Simulation summary

Calculations on GaAlLu$_{2}$O$_{6}$ in R3, no. 146 with DFT (PBEsol) yield a mean electron effective mass of 0.39 m_e.

With r2SCAN meta-GGA, we obtain for Nb$_{2}$VTaO$_{10}$ in P1, no. 1 a mean electron effective mass of 1.66 m_e.

With DFT-LDA, we obtain for InGaSe2 in P-3m1 (remark: doubtful: the gap is so narrow that the bands may be inverted) a mean electron effective mass of 0.05 m_e.

With SCAN, we obtain for ZrRbCsCl$_{6}$ in F$\bar{4}$3m, no. 216 (remark: doubtful) a mean electron effective mass of 2.23 m_e.

With DFT-LDA, we obtain for ordered GaSe$_{0.75}$S$_{0.25}$ in Cm, no. 8 a mean electron effective mass of 0.12 m_e.

Calculations on a sheet of PbSeO3 with DFT (PBEsol) yield a mean electron effective mass of 1.06 m_e.

Calculations on Bi$_{3}$Fe$_{4}$V$_{4}$Sb in P$\bar{4}$3m, no. 215 with DFT (PBEsol) (remark: doubtful: the gap is so narrow that the bands may be inverted) yield a mean electron effective mass of 0.57 m_e.

Calculations on In$_{4}$AsPO$_{10}$ in P1, no. 1 with DFT (PBE) yield a mean electron effective mass of 0.56 m_e.

Calculations on Ga$_{3}$Al$_{2}$ScAs$_{6}$ in P31m, no. 157 with DFT (PBEsol) yield a mean electron effective mass of 0.08 m_e.

With PBE+D3(BJ), we obtain for a sheet of α-HgI2 in P42/nmc (2 layers) a mean electron effective mass of 0.29 m_e.

Calculations on a free-standing 2D crystal of ordered In$_{0.5}$Ga$_{0.5}$S in R3m, no. 160 (1 layer) with SCAN yield a mean electron effective mass of 0.23 m_e.

With rev-vdW-DF2, we obtain for 3R-molybdenum diselenide a mean electron effective mass of 0.59 m_e. In the lab, MoSe2 (1H monolayer, P63/mmc) shows an electron mass of 0.8 m_e (monolayer, temperature dependence of Shubnikov-de Haas oscillation amplitude).